PBE+U run on Na3CuVO4 (Cmcm) finished: E_form = -1.65 eV atom⁻¹
r2SCAN meta-GGA run on MgCoCr₄O₈ (F4̄3m) finished: magnetic moment per atom = 0.64 μ_B/atom
DFT (PBEsol) run on NdS (Fm-3m), -1.2% uniaxial strain along [001] finished: DOS within ~0.2 eV of E_F = 1.067 states/eV per atom, mean Fermi speed = 2.073 10⁵ m/s, spin polarization near the Fermi level = 79.16 %, largest atomic spin magnetic moment = 3.790 μB
DFT (PBE) run on CaPbTi₂O₆ (P4mm), under an applied pressure of 2.5 GPa finished: static dielectric constant κ = 78.4 [measured: Ca0.50Pb0.50TiO3 (alloy): static permittivity 525 (298 K, approximate, ~80 nm thick polycrystalline film)]
DFT (PBE) run on Cs2HfCl6 (Fm-3m) (remark: without LO-TO splitting) finished: top zone-centre optical mode = 313 1/cm
DFT-LDA run on h-BN, +0.8% strain applied along the [11̄00] axis finished: calculated band gap = 3.33 eV [measured: unstrained BN (hexagonal, P63/mmc): band gap 6.4 eV (approximate)]
DFT-LDA run on Li₂NbSbO₆ (R3) finished: crystallographic density D_x = 4.992 g/cc, mean distance to the closest neighbouring atom = 1.962 Å, cell parameter a = 5.185 Å, c = 13.91 Å, mean bond length between the Sb site and its 6 nearest neighbours = 1.996 Å
MACE-MPA-0+D3(BJ) (machine-learned potential) run on zinc blende GaSb, (110) plane strained biaxially by +0.8% finished: cell volume per atom = 29.0 Å³/atom
HSE06@PBE run on MoSeTe (P3̄m1), (0001) plane strained biaxially by -1.2% finished: calculated band gap = 0.81 eV
DFT (PBEsol) run on LiAs (P2₁2₁2₁), under an applied pressure of 3 GPa finished: cell volume per atom = 16.6 Å³/atom [measured: LiAs (P21/c) at ambient pressure: volume 18.01 Å³/atom (diffraction)]
DFT-LDA run on MnCr₂O₄ (I4₁md) finished: conduction-band effective mass = 1.54 mₑ
DFT (PBE) run on zinc blende HgSe (F4̄3m) finished: B_0 = 42 GPa [measured: bulk modulus 51.7 GPa (zincblende)]
SevenNet-0 (machine-learned potential) run on ErTaO₂S₂ (R3̄m) finished: wavenumber of the lowest-lying optical phonon at the Brillouin zone centre (negative if imaginary) = -148.0 1/cm
SevenNet-l3i5 (machine-learned potential) run on ZrWAlC (P6̄m2) finished: cell volume per atom = 15.1 Å³/atom
r2SCAN meta-GGA run on ZrTi₂S₆ (P3̄m1), at the lattice parameters of ZrSn₂S₆ finished: calculated E_g^dir = 0.539 eV
DFT (PBE) run on Er₂Mn₃As₄ (P2₁/c) finished: E_form = -0.62 eV atom⁻¹
PET-OMat-S (machine-learned potential) run on Mg₃Bi (Pm3̄m) finished: cell volume per atom = 24.8 Å³/atom
DFT (PBE) run on ordered Mg₀.₅Zn₀.₅O (P4/mmm), (100) plane strained biaxially by -2.25%, remaining dimensions unchanged finished: strain energy = 13.32 meV/atom, mean in-plane stress (negative in compression) = -9.665 GPa
PET-OMAD-S (machine-learned potential) run on Hf₂RuNi (P4/mmm), (001) plane strained biaxially by +2% finished: cell volume per atom = 16.4 Å³/atom
DFT (PBEsol) run on ordered Hf₀.₅Zr₀.₅Se₂ (R3̄m) finished: crystallographic density D_x = 7.692 g/cc, mean distance to the closest neighbouring atom = 2.661 Å, cell parameter a = 4.953 Å, c = 17.85 Å, mean bond length between the Se site and its 4 nearest neighbours = 2.823 Å
DFT (PBE) run on Cu₂Nb₂O₇ (C2) finished: cell volume per atom = 18.5 Å³/atom
B3LYP run on gamma-Si₃N₄ finished: calculated E_g^dir = 5.351 eV [measured: band gap 4.8 eV (c (cubic))]
r2SCAN meta-GGA run on ZnSnSi₂O₇ (C2) finished: direction-averaged hole mass m_h (harmonic mean) = 1.790 mₑ
DFT (PBE) run on Sr₂TiNbO₆ (P4/mmm), under an applied pressure of 4 GPa finished: cell volume per atom = 12.5 Å³/atom